We ran PBE on Mg2PtCuIn2 (Fdd2) and found that its mean atomic volume is 19.5 Å3/atom.
When orthorhombic thallium gallium oxide (TlGaO2) (Cmce) is calculated with r2SCAN, the theoretical density is 7.14 g cm⁻³, the energy relative to the most stable decomposition products is 76 meV/atom and the cohesive energy E_c is 4.15 eV/atom.
We ran HSE06 on HfTeSe (Cm) and found that its computed bandgap is 0.51 eV.
We ran PBE on monoclinic MgS2O7 (P21) and found that its ΔE_f is -1.63 eV/atom.
We ran r2SCAN on rhombohedral MnTcSb2O6 (R3) (remark: the magnetic order is undecided) and found that its maximum magnetic moment on an individual atom is 4.03 Bohr magnetons, its volume magnetization μ_0M is 0.14 T and its energy advantage of parallel spin alignment over the best alternative arrangement is -130 meV per magnetic atom.
When tetragonal zirconium nickel phosphide (ZrNi4P2) (P42/mnm) is calculated with r2SCAN+rVV10, the theoretical density is 7.71 g cm⁻³, the energy relative to the most stable decomposition products is -21 meV/atom, the cohesive energy E_c is 5.54 eV/atom and the N(E_F) is 0.82 per eV per atom.
We ran r2SCAN on cubic Pd-Cu compound Pd9Cu7 (Pm-3m) and found that its ΔE_f is -0.09 eV/atom.
When NdMo2SiN (Cmcm) is calculated with PBE, the ΔE_f is -0.71 eV/atom.
When cubic Gd-Pd-Sn compound Gd4Pd9Sn3 (Pm-3m) is calculated with r2SCAN, the ΔE_f is -0.77 eV/atom.
When AgCrS2 (C2/m) is calculated with PBE, the maximum magnetic moment on an individual atom is 2.57 Bohr magnetons, the volume magnetization μ_0M is 0.00 T and the energy advantage of parallel spin alignment over the best alternative arrangement is -13 meV per magnetic atom. As measured, AgCrS2 (R3m) has an ordered moment of 2.66 μB (for Cr, 1.5 K, neutron powder diffraction).
When BaZrN2 (P4/nmm) is calculated with PBE, the theoretical density is 5.78 g cm⁻³, the energy relative to the most stable decomposition products is -126 meV/atom and the cohesive energy E_c is 5.95 eV/atom.
We ran PBE on orthorhombic Pr2Cr2Si4C (Cmmm) and found that its bulk modulus B is 127 GPa.
We ran PBE on orthorhombic molybdenum cobalt boride (MoCo2B4) (Immm) and found that its ΔE_f is -0.41 eV/atom.
When hexagonal tungsten telluride (WTe) (P63/m) is calculated with r2SCAN+rVV10, the ΔE_f is -0.03 eV/atom.
When hexagonal titanium nitride (TiN) (P63/mmc) is calculated with r2SCAN, the mean atomic volume is 9.8 Å3/atom. When TiN (Fm-3m) is measured, the volume is 9.51 Å³/atom (diffraction).
We ran r2SCAN+rVV10 on tetragonal calcium chloride (CaCl2) (P42/nmc) and found that its mean atomic volume is 24.7 Å3/atom. In the lab, CaCl2 (Pnnm) shows a volume of 28.09 Å³/atom (diffraction).